Calculations on Y2Ni2Te (space group P-6m2) with PET-OMat-S (machine-learned potential) yield a lowest optical phonon frequency at Γ (imaginary shown as negative) of 87.94 cm⁻¹.
Calculations on rhombohedral Cd₄SSe₂Te (space group R3m) (-2% biaxial strain in the (10-10) plane) with Stillinger-Weber (force field) yield an atomic volume of 28 Å^3/atom.
In experiments on Bi2Te3 (R-3m), the volume is 33.95 Å³/atom (diffraction). Calculations on Bi2Te3 (space group C2/m) with r2SCAN+D3(BJ) yield an atomic volume of 35 Å^3/atom.
Calculations on tetragonal La₂Zr₂O₅S₂ (space group I4/mmm) (at 6 GPa) with HSE06 yield an atomic volume of 17 Å^3/atom.
With PBEsol, we obtain for Mo3C2 (space group C2/m) a density of states N(E) averaged over approximately EF ± 0.2 eV of 0.566 states/eV per atom.
Calculations on tetragonal RbNaCa₂P₂ (space group P4mm) with r2SCAN yield a density of 2.248 g/cc, an average nearest-neighbor distance ⟨dNN⟩ of 2.927 Å, a unit-cell edge length a of 5.032 Å, a c-axis length of 7.307 Å and a mean distance between the calcium site and the 4 closest atoms of 2.873 Å.
Calculations on Sn3Pb3S2Se4 (space group C2) with PET-OMAD-S (machine-learned potential) yield an atomic volume of 26 Å^3/atom.
Calculations on tetragonal Ta₂NbC₂Si (space group I4mm) with PBEsol yield a density of states N(E) averaged over approximately EF ± 0.2 eV of 0.284 states/eV per atom, an arithmetic mean of the Voigt and Reuss shear moduli of 109.4 GPa, a polycrystalline Young's modulus (Hill) of 280.3 GPa, an elastic tensor component C11 of 414.8 GPa, an elastic tensor component C12 of 191.3 GPa and an elastic tensor component C13 of 108.0 GPa.
With WC, we obtain for trigonal Sc₂S (space group P-3m1) (+3.6% uniaxial strain along [1-100]) a calculated band gap Eg of 0.0 eV.
Calculations on trigonal Ta₅Mo (space group P-3m1) with r2SCAN yield a lowest optical phonon frequency at Γ (imaginary shown as negative) of 106.0 cm⁻¹.
Calculations on trigonal KAgSnF₆ (space group P312) with LDA yield a me* of 0.63 m0.
Calculations on monoclinic Pd₆AgAu₃Sn₂ (space group Cm) with WC yield an atomic volume of 16 Å^3/atom.
Calculations on cubic Pt₃Mg (space group Pm-3m) with r2SCAN yield a lowest optical phonon frequency at Γ (imaginary shown as negative) of 117.2 cm⁻¹.
With mBEEF, we obtain for hexagonal Zr₂PtPdAl₂ (space group P-6m2) an E_f of -1.0 eV/atom.
Calculations on orthorhombic MgZn₄Se₄Te (space group Imm2) with mBEEF yield a me* of 0.15 m0.
With LDA, we obtain for triclinic Hf₂TiSe₃S₃ (space group P1) (at 6 GPa) an atomic volume of 19 Å^3/atom.